crystal & symmetry & system & method & remark & result & observed \\
\hline
In2GaAlO6 & P-6m2 & - & LDA & doubtful & hole mass (harmonic mean over directions) 1.809 m_e & - \\
h-scandium(III) nitride & P6$_{3}$/mmc, #194 & - & AM05 & - & volume 13.2 Å³ per atom & ScN (Fm-3m): volume 10.94 Å³/atom (diffraction) \\
rhombohedral ordered Ta$_{0.6}$Nb$_{0.4}$C & R$\bar{3}$m, #166 & - & PET-OMat-S (machine-learned potential) & - & shear modulus (Hill average) 168.6 GPa; Young's modulus (Hill average) 426.9 GPa; elastic constant C11 517.8 GPa; elastic constant C12 178.3 GPa; elastic constant C13 215.3 GPa; elastic constant C33 480.7 GPa & - \\
tetragonal Sr$_{3}$NbTi$_{2}$O$_{9}$ & P4/mmm, #123 & (001)-plane biaxial strain: -3% & PBE & doubtful & density of states within about 0.4 eV of the Fermi level 0.176 states/eV per atom & - \\
Cd3HgZnSe5 & Cc & - & r²SCAN & - & formation energy -0.67 eV per atom & - \\
orthorhombic ordered W$_{0.25}$Mo$_{0.75}$S$_{2}$ & Imm2, #44 & - & TPSS & - & calculated band gap 0.80 eV & - \\
orthorhombic WTiSi$_{2}$ & Pmc2$_{1}$, #26 & +0.75% [010] uniaxial strain & r²SCAN & - & volume 14.3 Å³ per atom & - \\
cubic ordered Cd$_{0.5}$Zn$_{0.5}$Ga$_{2}$O$_{4}$ & F$\bar{4}$3m, #216 & at 20 GPa & PBEsol & - & lattice constant a 8.248 Å; density 6.920 g/cm³; mean distance to the nearest neighbour 1.942 Å; shortest distance from O to its first shell of neighbours 1.933 Å; longest distance from O to its first shell of neighbours 2.031 Å; change in volume -8.726 % & - \\
cubic Ba$_{4}$MoMn$_{3}$O$_{12}$ & Im$\bar{3}$m, #229 & - & PBE+U & - & formation energy -2.55 eV per atom & - \\
monoclinic LaScBr$_{4}$Cl$_{2}$ & Pm, #6 & - & SCAN & - & calculated band gap 2.79 eV & - \\
rhombohedral antimony(III) selenide & - & - & PBE+D3(BJ) & - & formation energy -0.27 eV per atom & Sb2Se3 (Pnma): formation enthalpy -128.7 kJ/mol (298.15 K) \\
BiOI & - & sheet, +2% uniaxial strain along a shortest lattice vector & PBE0@PBE & - & calculated smallest direct gap 3.469 eV & - \\
hexagonal ScAl$_{3}$C$_{3}$ & P6$_{3}$/mmc, #194 & +0.5% [0001] uniaxial strain & PBEsol & - & lattice constant a 3.342 Å; lattice constant c 16.73 Å; density 3.324 g/cm³; mean distance to the nearest neighbour 2.062 Å; shortest distance from C to its first shell of neighbours 1.930 Å; longest distance from C to its first shell of neighbours 2.058 Å & unstrained ScAl3C3 (P63/mmc): a = 3.355, c = 16.776 Å \\
h-BN & P63/mmc & -1.5% biaxial strain in the (0001) plane & rev-vdW-DF2 & - & electron effective mass 0.52 electron masses & - \\
tetragonal TlNaCl$_{2}$ & P4/mmm, #123 & - & PBEsol & - & volume 23.7 Å³ per atom & - \\
orthorhombic Ga$_{4}$BiAs$_{2}$Sb & Pmm2, #25 & - & PET-OMat-S (machine-learned potential) & without LO-TO splitting & highest zone-center phonon 224 cm⁻¹ & - \\
tetragonal ordered CsPbCl$_{1.5}$Br$_{1.5}$ & P$\bar{4}$m2, #115 & - & PW91 & - & calculated smallest direct gap 1.990 eV & CsPbCl1.5Br1.5 (alloy, Pnma): band gap 2.72 eV \\
CdZnW2O8 & P2 & -3% biaxial strain in the (001) plane & vdW-DF-cx & doubtful & electron effective mass 2.25 electron masses & - \\
Ti3Mo3Co7 & R3m & - & PBEsol & - & formation energy -0.26 eV per atom & - \\
hexagonal ordered Ge$_{1.5}$Si$_{1.5}$N$_{4}$ & P$\bar{6}$, #174 & - & r²SCAN & - & calculated smallest direct gap 3.738 eV & - \\
Li4NaF5 & I4/mmm & +3.38% shear strain between [001] and [100] & mBJ & - & electron effective mass 0.83 electron masses & - \\
tetragonal La$_{3}$Si$_{2}$ & P4/mbm, #127 & - & optB86b-vdW & - & density of states within about 0.2 eV of the Fermi level 1.104 states/eV per atom & - \\
tetragonal Ca$_{2}$MgPbGe$_{2}$ & P$\bar{4}$m2, #115 & - & PBE & doubtful & density of states within about 0.2 eV of the Fermi level 0.197 states/eV per atom & - \\
trigonal MoSiC$_{2}$ & P3m1, #156 & - & PET-MAD-S 1.6 (machine-learned potential) & - & bulk modulus 215 GPa & - \\
rhombohedral Zr$_{2}$Ta$_{3}$C$_{5}$ & R$\bar{3}$m, #166 & (0001)-plane biaxial strain: -3.6% & RPBE & - & density of states within about 0.2 eV of the Fermi level 0.259 states/eV per atom & - \\
Mg3ZnO4 & Pm-3m & - & PBEsol & - & electron effective mass 0.28 electron masses & - \\
rhombohedral indium sesquioxide & R$\bar{3}$, #148 & applied [0001]–[11$\bar{2}$0] shear of +3.6% & BLYP+D3(BJ) & doubtful & hole mass (harmonic mean over directions) 2.362 m_e & - \\
hexagonal Ta$_{2}$Nb$_{2}$VMoN$_{6}$ & P$\bar{6}$, #174 & +2% [0001] uniaxial strain & r2SCAN+rVV10 & - & calculated band gap 0.00 eV & - \\
wurtzite InSb & P63mc & +1.6% uniaxial strain along [1-100] & PET-OMat-S (machine-learned potential) & - & volume 36.8 Å³ per atom & unstrained InSb (F-43m): volume 34.12 Å³/atom (diffraction) \\
orthorhombic Si$_{2}$GeO$_{6}$ & C222, #21 & (001)-plane biaxial strain: -0.8% & PBE & - & energy relative to the unstrained cell 0.814 meV/atom; mean in-plane stress, positive in tension -0.933 GPa & - \\
tetragonal barium titanium oxide & P4mm, #99 & (001)-plane biaxial strain: -1.5% & PBEsol & - & energy relative to the unstrained cell 5.673 meV/atom; mean in-plane stress, positive in tension -4.650 GPa & - \\
orthorhombic Sm$_{3}$Fe$_{4}$Si$_{4}$ & Immm, #71 & - & PBE & - & volume 17.1 Å³ per atom & - \\